When LuIn3 (Pm-3m) is measured, a = 4.553 Å (diffraction).
Task: estimate the DFT (PBEsol) result for LuIn3 in Pm-3m.
Answer: lattice constant a 4.520 Å

Q: What does SCAN give for Si2CGe in P-4m2?
A: The density of states within about 0.4 eV of the Fermi level is 0.091 states/eV per atom.

Task: estimate the DFT (PBE) result for a lead substitutional on hafnium (site 2 of 3) in Hf3CN2 in P-3m1 (5.56% Pb).
Answer: density of states within about 0.4 eV of the Fermi level 0.252 states/eV per atom

Task: estimate the r2SCAN meta-GGA result for Pb2SnSe3 in P-3m1.
Answer: lattice constant a 4.332 Å and lattice constant c 10.63 Å